First-principles data

PdTeSe4 (P-1) by r2SCAN+rVV10 => density ρ 6.10 g cm⁻³, energy above the lowest-energy combination of other phases 70 meV atom⁻¹, cohesive energy E_c 3.06 eV/atom
Co₃Hf₂Si₄ (Cmce) by r2SCAN meta-GGA => magnetic moment 0.00 Bohr magnetons per atom
CoMoO₅P (Pnnm) by r2SCAN+U => V/N 12.8 Å^3/atom
ThAc₂O₄Br₂ (I4/mmm) by HSE06 hybrid DFT (remark: relaxed again to a c axis 9% longer than its try's) => B (HSE06) 29 GPa, HSE06 shear modulus G 23 GPa, Young's modulus calculated with HSE06 54 GPa
MnO (P6₃/mmc), transition: Néel by r2SCAN+U fit to orders, Monte Carlo => T_N (fit to magnetic configurations) 158 K; vs lab value: MnO (rock-salt, Fm-3m): Néel temperature = 116 K (neutron diffraction)
HfO2 (P4/nmm) by optB86b-vdW => V/N 10.2 Å^3/atom; vs lab value: HfO2 (P21/c): volume = 11.53 Å³/atom (diffraction)
V2CrB6 (P6/mmm) by r2SCAN meta-GGA => V/N 7.8 Å^3/atom
PtPdLuTm (F4̄3m) by DFT (PBE) => ΔH_f -1.10 eV/atom
BeNa₂F₄ (Fd3̄m) by r2SCAN meta-GGA => V/N 10.8 Å^3/atom; vs lab value: BeNa2F4 (P21/c): volume = 12.51 Å³/atom (diffraction)
BeBrF (C222₁) by r2SCAN+rVV10 => V/N 17.3 Å^3/atom
H₃OYF₄ (Cc) by DFT (PBE) => V/N 10.8 Å^3/atom
orthorhombic SnF₂ by vdW-DF-cx => magnetic moment 0.00 Bohr magnetons per atom
La3Zn11 (Immm) by r2SCAN meta-GGA => density ρ 6.99 g cm⁻³, energy above the lowest-energy combination of other phases 24 meV atom⁻¹, cohesive energy E_c 2.35 eV/atom, total DOS at the Fermi energy 0.49 per eV per atom
ordered Hf₀.₅Zr₀.₅Ni (Amm2) by r2SCAN meta-GGA => magnetic moment 0.00 Bohr magnetons per atom
MoOCl₃ (P4̄2₁m) by r2SCAN+U+rVV10 => calculated minimum direct band gap 1.52 eV
TaHfO₃N (P2₁) by r2SCAN meta-GGA => ΔH_f -2.94 eV/atom
RbLiAu4 (Cmmm) by r2SCAN meta-GGA => V/N 21.4 Å^3/atom
CoFe₅P₂ (P1) by r2SCAN meta-GGA => magnetic moment 1.60 Bohr magnetons per atom
Mn₄La₂Ba₂O₁₁ (I4/mmm) by r2SCAN+U => magnetic moment 0.00 Bohr magnetons per atom
Nd₂O₃ (Pmma) by r2SCAN meta-GGA => ΔH_f -3.59 eV/atom; vs lab value: Nd2O3 (A-type, P-3m1): formation enthalpy = -1809 kJ/mol
RbCdAs (Pnma) by r2SCAN+rVV10 => magnetic moment 0.00 Bohr magnetons per atom
CuBiS₂ (Cmc2₁) by r2SCAN+rVV10 => V/N 21.9 Å^3/atom; vs lab value: CuBiS2 (Pnma): volume = 21.81 Å³/atom (diffraction)
Ru₄CaO₈ (I4/m) by r2SCAN meta-GGA => maximum on-site magnetic moment 0.21 μB, spontaneous magnetization 0.12 T, absolute value of the spin polarization at E_F 1 %, ferromagnetic stabilization energy relative to the lowest competing magnetic order 5.7 meV per magnetic atom
SnIn₂ZnN₄ (I4̄2m) by r2SCAN meta-GGA => calculated energy band gap 0.11 eV
Li2MgZrO4 (P2/c) by the RPA on formation and cohesion (on PBEsol's orbitals) => E_coh (RPA) 5.43 eV/atom
U2TaC3 (R-3m) by r2SCAN meta-GGA => energy above the lowest-energy combination of other phases 4 meV atom⁻¹, total DOS at the Fermi energy 0.86 per eV per atom
NiScSi (F4̄3m) by DFT (PBE) => V/N 16.4 Å^3/atom; vs lab value: NiScSi (Pnma): volume = 14.81 Å³/atom (diffraction)
columbite-type Nb₂CaO₆ by DD-r2SCANH with spin-orbit coupling => DD-r2SCANH minimum direct gap minus fundamental gap 0.07 eV
AgBaP (I4₁md) by r2SCAN+rVV10 => V/N 25.7 Å^3/atom; vs lab value: AgBaP (P63/mmc): volume = 25.76 Å³/atom (diffraction)
chalcopyrite InLiSe₂ by r2SCANh => V/N 26.2 Å^3/atom
InTlI₂ (Pmma) by r2SCAN+rVV10 => V/N 37.2 Å^3/atom
SnMn₂KO₆ (Cmcm) by DFT (PBE) => V/N 15.7 Å^3/atom